{"compound": "PuGa", "space_group": "R-3m", "method": "WC", "remark": "not the ground state; doubtful: it includes the strain energy of another functional's geometry", "relative total energy (I4/mmm phase taken as zero) [meV/atom]": 231.6}
{"compound": "ordered Sr0.5Ca0.5NbO3", "space_group": "P4/mmm", "method": "MACE-MPA-0 (machine-learned potential)", "lowest optical phonon frequency at Γ (imaginary shown as negative) [cm-1]": -124.9}
{"compound": "CsK2AsO4", "space_group": "I-42m", "method": "MACE-MPA-0 (machine-learned potential)", "C44 [GPa]": 11.79, "Poisson's ratio (Voigt–Reuss–Hill average)": 0.358, "longitudinal sound speed in the polycrystalline material [km s⁻¹]": 3.604, "polycrystalline transverse sound velocity [km s⁻¹]": 1.695, "Debye characteristic temperature from elastic data [K]": 204.8}
{"compound": "YCo2Sb2", "space_group": "I4/mmm", "method": "PET-OMat-S (machine-learned potential)", "C44 [GPa]": 29.70, "Poisson's ratio (Voigt–Reuss–Hill average)": 0.345, "longitudinal sound speed in the polycrystalline material [km s⁻¹]": 4.326, "polycrystalline transverse sound velocity [km s⁻¹]": 2.105, "Debye characteristic temperature from elastic data [K]": 261.6}
{"compound": "RbLi2BrCl2", "space_group": "Immm", "system": "uniaxial [010] strain of -1.6%", "method": "N12-SX", "remark": "doubtful", "hole effective mass m_h* harmonically averaged over directions [mₑ]": 1.522}
{"compound": "Cu3Au-type Pt3Ge", "method": "r²SCAN", "DOS within ~0.2 eV of E_F [states/eV per atom]": 0.354, "mean carrier speed at the Fermi energy [10⁵ m/s]": 3.410, "G_Hill [GPa]": 52.59, "Young's modulus (Voigt–Reuss–Hill average) [GPa]": 146.6, "C11 [GPa]": 287.4, "C12 [GPa]": 199.8}
{"compound": "MgHg4S3Te2", "space_group": "R3m", "method": "HSE06", "calculated energy band gap [eV]": 0.0}
{"compound": "Ti3AlN", "space_group": "Pm-3m", "system": "(111) plane strained biaxially by +3%, remaining dimensions unchanged", "method": "r²SCAN", "strain energy per atom [meV/atom]": 26.39, "mean in-plane stress (negative in compression) [GPa]": 9.636}
{"compound": "Ru3Co2", "space_group": "I4/mmm", "system": "+2.4% uniaxial strain along [001], other dimensions held", "method": "HSEsol", "remark": "doubtful: the cells may be in different spin or electronic states, so their differences needn't come from the stated change", "magnetization M [Bohr magnetons per atom]": 1.2}
{"compound": "C13H10N4O5", "space_group": "C2", "method": "rVV10", "enthalpy of formation [eV per atom]": -0.2}
{"compound": "C2HgN2", "space_group": "I-42d", "method": "optB88-vdW", "hole effective mass m_h* harmonically averaged over directions [mₑ]": 2.148}
{"compound": "WCl6", "space_group": "P-31m", "method": "HSE06+D3(BJ)", "calculated energy band gap [eV]": 2.5}
{"compound": "Ag2HgGeSSe3", "space_group": "Cm", "method": "PBEsol", "enthalpy of formation [eV per atom]": -0.2}
{"compound": "Ti3Ru4Ni2Al3", "space_group": "P-3m1", "method": "PBEsol", "magnetization M [Bohr magnetons per atom]": 0.0}
{"compound": "AgFeSnSe4", "space_group": "Imma", "system": "+1% (001) biaxial strain", "method": "PBEsol+DMFT", "calculated energy band gap [eV]": 0.0}
{"compound": "NiFe", "space_group": "P42/mmc", "system": "initial space group P42/mmc", "method": "LDA", "DOS within ~0.2 eV of E_F [states/eV per atom]": 0.867, "DOS spin polarization near E_F [%]": -42.08, "highest spin magnetic moment among all atomic sites [μB]": 2.550, "observed": "NiFe (alloy, Fm-3m): ordered moment 2.6 μB (for Fe, neutron diffuse scattering)"}
{"compound": "NaUO3 (sodium uranate(V))", "space_group": "Pm-3m", "method": "PBEsol+SOC", "magnetization M [Bohr magnetons per atom]": 0.2}
{"compound": "ordered In0.5Al0.5P", "space_group": "P3m1", "method": "GW (G0W0 from PBE)", "calculated minimum direct band gap [eV]": 2.147, "observed": "In0.5Al0.5P (alloy, F-43m): smallest direct gap 2.61 eV (film, 6e+17 carriers per cm³, p-type cladding layer in laser structure, photoreflectance)"}
{"compound": "VReSe4", "space_group": "Cm", "system": "at p = 6 GPa", "method": "PBEsol+DMFT", "calculated energy band gap [eV]": 0.0}
{"compound": "Hf2Zr4RuSn2", "space_group": "Amm2", "method": "PBEsol", "remark": "without LO-TO splitting", "top zone-centre optical mode [cm-1]": 208}
{"compound": "MnFePtNi5", "space_group": "Amm2", "system": "in the unit cell of MnFeCoNi5", "method": "r²SCAN", "magnetization M [Bohr magnetons per atom]": 1.3}
{"compound": "CsKNaAs", "space_group": "P-3m1", "method": "PBEsol", "C33 [GPa]": 11.83, "C44 [GPa]": 9.71, "Poisson's ratio (Voigt–Reuss–Hill average)": 0.230, "longitudinal sound speed in the polycrystalline material [km s⁻¹]": 2.756, "polycrystalline transverse sound velocity [km s⁻¹]": 1.631, "Debye characteristic temperature from elastic data [K]": 163.8}
{"compound": "ZrMoN2", "space_group": "P-6", "method": "PET-OMat-S (machine-learned potential)", "G_Hill [GPa]": 128.8, "Young's modulus (Voigt–Reuss–Hill average) [GPa]": 332.0, "C11 [GPa]": 412.9, "C12 [GPa]": 203.1, "C13 [GPa]": 153.2, "C33 [GPa]": 513.1}
{"compound": "TiSnPtTe6", "space_group": "Cm", "method": "HSE06", "calculated energy band gap [eV]": 0.3}
{"compound": "orthorhombic indium tungstate", "system": "+3% (001) biaxial strain", "method": "HSE06", "longest O–X distance (X = first-shell neighbor) [Å]": 1.773, "lattice strain perpendicular to the (001) planes [%]": -2.788}
{"compound": "Al3PAs2", "space_group": "I-4m2", "method": "GFN1-xTB (tight binding)", "C44 [GPa]": 41.20, "Poisson's ratio (Voigt–Reuss–Hill average)": 0.301, "Vickers hardness (empirical model) [GPa]": 4.719, "longitudinal sound speed in the polycrystalline material [km s⁻¹]": 5.715, "polycrystalline transverse sound velocity [km s⁻¹]": 3.047, "Debye characteristic temperature from elastic data [K]": 364.4}
{"compound": "AgPd5Cd2", "space_group": "I4/mmm", "method": "r²SCAN", "enthalpy of formation [eV per atom]": -0.3}
{"compound": "Tl3AgH4", "space_group": "Imm2", "system": "in the unit cell of Cs3AgH4", "method": "PBEsol", "hole effective mass m_h* harmonically averaged over directions [mₑ]": 0.484}
{"compound": "double perovskite Ca2LaTaO6", "method": "r²SCAN", "m_e* [mₑ]": 1.16}
{"compound": "NiWP2", "space_group": "P63/mmc", "method": "r²SCAN", "bulk modulus B [GPa]": 205}
{"compound": "RuRhCo2Al4", "space_group": "I4/mmm", "method": "HSE12s", "calculated energy band gap [eV]": 0.0}
{"compound": "FeZnSn2O6", "space_group": "R3", "method": "TASK", "magnetization M [Bohr magnetons per atom]": 0.4}